Calculated properties

r2SCAN+SOC predicts that TaNbCN (#186) has a volume of 11.2 Å³/atom.
LDA gives VPt (#123) ((100) biaxial strain, ε = +3%) a volume of 14.1 Å³/atom. Experiment gives unstrained VPt (P4/mmm) a volume of 14.08 Å³/atom (diffraction).
r2SCAN+SOC gives Ba$_2$AuIn$_3$ (#8) a volume of 30.9 Å³/atom.
GFN1-xTB (tight binding) predicts that SnSi$_7$ (#156) has a volume of 23.0 Å³/atom.
SevenNet-0 (machine-learned potential) predicts that Zr$_2$ZnC (#194) has a volume of 17.3 Å³/atom.
PBEsol predicts that TiRuAl2 (P4/mmm) has a volume of 14.6 Å³/atom.
SevenNet-0 (machine-learned potential) predicts that Ta$_4$CP (#12) (remark: doubtful: it relaxed to a cell whose proportions differ from the given one's by over 8%) has a volume of 16.3 Å³/atom.
PET-OMat-S (machine-learned potential) gives LaZnPO (R-3m) a volume of 18.7 Å³/atom.
HSE06 predicts that HfCu$_3$S$_4$ (#215) has a volume of 22.5 Å³/atom.
HSEsol+SOC predicts that YZrIr$_2$Al (#119) (-2.4% [001] uniaxial strain) has a volume of 19.3 Å³/atom.
CHGNet 0.3.0 (machine-learned potential) gives AuAg$_2$ (#12) ((001) biaxial strain, ε = -1.5%) a volume of 17.8 Å³/atom.
PBEsol predicts that ZB gallium arsenide (+3.6% [111] uniaxial strain) has a volume of 23.2 Å³/atom. As measured, unstrained GaAs (F-43m) has a volume of 22.59 Å³/atom (diffraction).
PBEsol predicts that Ni$_4$AuCuSn$_2$ (#38) has a volume of 13.6 Å³/atom.
r2SCAN+D3(BJ)-ATM predicts that BaAg$_2$Ge$_3$ (#191) has a volume of 22.0 Å³/atom.
r2SCAN+D3(BJ)-ATM predicts that ReMoS3Te (P3m1) (at 6 GPa) has a volume of 17.7 Å³/atom.
LDA predicts that RbCs$_5$P$_2$ (#156) has a volume of 39.8 Å³/atom.
r2SCAN+SOC gives AlTlBi2 (I-42d) a volume of 36.8 Å³/atom.
LDA gives RbNa$_2$H$_3$ (#71) a volume of 16.8 Å³/atom.
PBEsol gives YCo$_2$BGe (#107) a volume of 13.1 Å³/atom.
LDA gives Ga$_2$Al$_2$As$_3$Sb (#42) a volume of 23.7 Å³/atom.
LDA predicts that CGe2Si5 (P3m1) has a volume of 17.8 Å³/atom.
AM05 predicts that Sr$_2$MgSb$_2$ (#36) (-0.8% [001] uniaxial strain) has a volume of 33.4 Å³/atom.
LAK predicts that NaAu3TiS4 (P-43m) has a volume of 24.5 Å³/atom.
MS-PBEl gives Pb$_4$S$_2$SeTe (#99) (+1.5% [100] uniaxial strain) a volume of 30.2 Å³/atom.
PET-MAD-S 1.6 (machine-learned potential) predicts that HgZn$_3$SeTe$_3$ (#160) (under 3 GPa) has a volume of 27.1 Å³/atom.
r2SCAN predicts that ZrNbTi2Si4 (Pm) has a volume of 15.7 Å³/atom.
LDA gives Zr$_3$MoRu$_2$ (#123) a volume of 16.9 Å³/atom.
PET-OMat-S (machine-learned potential) gives Zn$_2$PBr (#122) (-1.5% [001] uniaxial strain) a volume of 24.3 Å³/atom.
HSE06 predicts that BaMgC$_2$N$_4$ (#10) has a volume of 15.0 Å³/atom.
r2SCAN predicts that MgV$_2$O$_6$ (magnesium metavanadate) (#12) ((001) biaxial strain, ε = +0.8%) (remark: doubtful: this method may have relaxed the cell to another structure than the given one) has a volume of 13.1 Å³/atom. Experimentally, unstrained MgV2O6 (C2/m) has a volume of 11.28 Å³/atom (diffraction).
rVV10 gives Pb$_3$Cl$_3$IBr$_2$ (#146) a volume of 34.3 Å³/atom.
HSE06 gives La2Lu4CuAg (I4mm) a volume of 28.6 Å³/atom.